{"compound": "copper nickel oxide (CuNi2O3)", "space_group": "#5", "method": "r2SCAN+U", "calculated density [g cm⁻³]": 6.77, "energy relative to the most stable decomposition products [meV atom⁻¹]": 35}
{"compound": "Ge3O4F4", "space_group": "P21", "method": "r2SCAN+rVV10", "enthalpy of formation [eV/atom]": -2.19}
{"compound": "sodium sulfide (Na2S)", "space_group": "#156", "method": "r2SCAN", "cell volume per atom [Å³ per atom]": 22.7, "lab value": "Na2S (Fm-3m): volume = 23.39 Å³/atom (diffraction)"}
{"compound": "barium lanthanum copper oxide (BaLaCu2O5)", "space_group": "#123", "method": "PBEsol", "enthalpy of formation [eV/atom]": -1.92}
{"compound": "potassium manganese fluoride (KMnF4)", "space_group": "#82", "method": "PBE", "calculated minimum direct band gap [eV]": 1.85}
{"compound": "VReO6", "space_group": "R3", "method": "r2SCAN+rVV10", "calculated density [g cm⁻³]": 5.90, "energy relative to the most stable decomposition products [meV atom⁻¹]": 8, "cohesion energy [eV/atom]": 5.77}
{"compound": "K2V2As2O", "space_group": "#139", "method": "r2SCAN", "cell volume per atom [Å³ per atom]": 20.4}
{"compound": "chiolite (Na5Al3F14)", "method": "r2SCAN+rVV10", "calculated density [g cm⁻³]": 3.12, "energy relative to the most stable decomposition products [meV atom⁻¹]": -4, "cohesion energy [eV/atom]": 4.89, "lab value": "density = 2.9 g/cm³ (chiolite)"}
{"compound": "Na-Li-Pt-Zn compound NaLiPtZn", "space_group": "#216", "method": "r2SCAN", "calculated density [g cm⁻³]": 7.79, "cohesion energy [eV/atom]": 2.81, "density of states at the Fermi level [per eV per atom]": 0.28}
{"compound": "CsBiOF2", "space_group": "#62", "method": "HSE06", "calculated band-gap energy [eV]": 4.60}
{"compound": "iridium lead boride (Ir4PbB4)", "space_group": "#86", "method": "PBE", "bulk elastic modulus [GPa]": 219}
{"compound": "Na3La2(BO3)3", "space_group": "#38", "method": "r2SCAN", "calculated density [g cm⁻³]": 4.09, "energy relative to the most stable decomposition products [meV atom⁻¹]": -2, "cohesion energy [eV/atom]": 6.11}
{"compound": "thallium copper sulfide (TlCuS)", "space_group": "#62", "method": "r2SCAN+rVV10", "enthalpy of formation [eV/atom]": -0.35, "lab value": "TlCuS (phase not stated): formation enthalpy = -88.3 kJ/mol (298 K, EMF)"}
{"compound": "Er-Pd-Pt compound ErPdPt2", "space_group": "#123", "system": "pair: Pd Pt", "method": "PET-OMat, in a cluster expansion on structures that the potential relaxed and DFT didn't", "disordering temperature from a cluster expansion fitted to a machine-learning potential [K]": 141, "onset temperature of the fully disordered phase (ML-potential cluster expansion) [K]": 144, "proportion of antisites at 1000 K predicted by a cluster expansion of machine learning interatomic potential energies [%]": 66.7, "chemical ordering energy from a cluster expansion fitted to a machine-learning potential [meV atom⁻¹]": 6}
{"compound": "β-LiFePO4", "method": "PBE", "maximum on-site magnetic moment [Bohr magnetons]": 3.37, "μ_0M_s [T]": 0.00, "magnitude of the spin polarization at the Fermi level [%]": 0.0, "energy by which FM order is favored over the best competing order [meV per magnetic atom]": -11, "lab value": "LiFePO4 (olivine, Pnma): ordered moment = 3.93 μB (single crystal, for Fe, 10 K, single-crystal neutron diffraction); LiFePO4 (orthorhombic olivine, Pnma): saturation moment per atom = 0.6286 μB (single crystal, in a saturating field, 5 K, pulsed-field magnetization)"}
{"compound": "thallium copper titanium sulfide (Tl2Cu2TiS4)", "space_group": "#132", "method": "HSE06", "calculated band-gap energy [eV]": 1.81}
{"compound": "CrAsO4", "space_group": "I41md", "method": "HSE06", "maximum on-site magnetic moment [Bohr magnetons]": 2.37, "μ_0M_s [T]": 0.00, "energy by which FM order is favored over the best competing order [meV per magnetic atom]": -12}
{"compound": "lithium yttrium copper germanide (LiY2CuGe2)", "space_group": "#187", "method": "r2SCAN", "magnetization M [μ_B/atom]": 0.00}
{"compound": "LiNiScAsO6", "space_group": "#146", "method": "r2SCAN+U", "remark": "the magnetic order is undecided", "magnetization M [μ_B/atom]": 0.10}
{"compound": "thallium manganese oxide (TlMnO3)", "space_group": "#62", "method": "r2SCAN+U", "calculated density [g cm⁻³]": 8.95, "density of states at the Fermi level [per eV per atom]": 0.135}
{"compound": "NaHSe", "space_group": "#151", "method": "r2SCAN", "cell volume per atom [Å³ per atom]": 21.9}
{"compound": "gold chromium fluoride (Au2CrF7)", "space_group": "#12", "method": "r2SCAN+U", "maximum on-site magnetic moment [Bohr magnetons]": 2.38, "μ_0M_s [T]": 0.00, "energy by which FM order is favored over the best competing order [meV per magnetic atom]": -32}
{"compound": "scandium cobalt carbide (ScCo3C)", "space_group": "#221", "method": "r2SCAN", "shear modulus [GPa]": 92, "elastic modulus (E) [GPa]": 234}
{"compound": "Li2ThP2", "space_group": "P-3m1", "method": "r2SCAN+rVV10", "cell volume per atom [Å³ per atom]": 20.6}
{"compound": "chromium beryllium boride (Cr4BeB4)", "space_group": "#71", "method": "PBE", "calculated density [g cm⁻³]": 5.74, "energy relative to the most stable decomposition products [meV atom⁻¹]": 13, "cohesion energy [eV/atom]": 5.49, "density of states at the Fermi level [per eV per atom]": 0.51}
{"compound": "potassium oxide (K2O2)", "space_group": "#64", "system": "no spin", "method": "r2SCAN", "calculated density [g cm⁻³]": 2.44, "cohesion energy [eV/atom]": 3.03, "lab value": "K2O2 (Cmce): density = 2.4 g/cm³"}
{"compound": "HgCdP2S6", "space_group": "P-31c", "method": "r2SCAN+rVV10", "enthalpy of formation [eV/atom]": -0.40}
{"compound": "Fe4CoB2P", "space_group": "I4/mcm", "method": "r2SCAN", "cell volume per atom [Å³ per atom]": 9.5}
{"compound": "gadolinium thorium oxide (Gd2Th5O13)", "space_group": "#1", "method": "r2SCAN, fully quasi-harmonic", "r2SCAN full-QHA average linear CTE at 300 K [10⁻⁶/K]": 8.9}
{"compound": "nickel iron tantalum oxide (NiFe2TaO6)", "space_group": "#1", "method": "r2SCAN", "calculated band-gap energy [eV]": 0.58}
{"compound": "ZrBrCl", "space_group": "#11", "method": "HSE06", "calculated minimum direct band gap [eV]": 0.86}
{"compound": "KNO3", "space_group": "R3m", "method": "r2SCAN", "magnetization M [μ_B/atom]": 0.00}